First-principles data

formula  space group  case  experimental value  method  result
IrCo2NiAl4  P4/mmm  -  -  PET-OMat-S (machine-learned potential)  lowest optical phonon frequency at Γ (imaginary shown as negative) 96.03 cm^-1
ferroelectric orthorhombic zirconia  -  at 7.5 GPa  ZrO2 (Pca21) at ambient pressure: volume 11.28 Å³/atom (diffraction)  r2SCAN  volume 11 Å3/atom
r-boron nitride  R3m, no. 160  -  bulk modulus 33.4 GPa (rhombohedral, energy-dispersive XRD)  rVV10  bulk modulus B 136 GPa
otavite (CdCO3)  R-3c  -1.5% biaxial strain in the (10-10) plane  unstrained CdCO3 (R-3c): volume 11.39 Å³/atom (diffraction)  PET-OMAD-S (machine-learned potential)  volume 11 Å3/atom
GaAlBAs3  P3m1, no. 156  +0.8% (0001) biaxial strain  -  HSE06@PBE  computed band gap 0.8 eV
ordered Cd0.25Hg0.75Se0.5Te0.5  Pm, no. 6  -2.4% (001) biaxial strain  -  MACE-MPA-0 (machine-learned potential)  volume 33 Å3/atom
B2 MgTl  Pm-3m  -0.75% biaxial strain in the (001) plane  -  PET-MAD-S 1.6 (machine-learned potential)  lowest optical phonon frequency at Γ (imaginary shown as negative) 146.4 cm^-1
cinnabar mercury telluride  -  +2% biaxial strain parallel to (0001), zero out-of-plane strain  unstrained HgTe (F-43m): hole mass 0.42 m_e  r2SCAN  hole conductivity effective mass (directional harmonic mean) 0.797 m0; ΔE vs. the undeformed cell 1.908 meV/atom; mean in-plane stress σ_∥ (positive = tensile) 0.427 GPa
ordered CoGe0.5Si0.5  P4/mmm, no. 123  -  -  PET-OMat-S (machine-learned potential)  formation energy per atom -0.2 eV atom⁻¹
Ba2SrTi3O9  P4mm, no. 99  -  -  HSE06  computed E_g^dir 3.547 eV
CuO (cupric oxide)  -  isolated sheet, uniaxial strain of +2.4% in the sheet plane, transverse to the shortest primitive vector, no Poisson relaxation  -  PBEsol  mean nearest-neighbor separation 1.932 Å; geometric thickness (center to center of the outermost atoms) 0.438 Å; minimum first-shell distance around Cu 1.932 Å; maximum first-shell Cu–neighbour separation r_max 1.969 Å
ScGaN2  C2/m  +3% biaxial strain in the (001) plane  -  SCAN  computed band gap 1.5 eV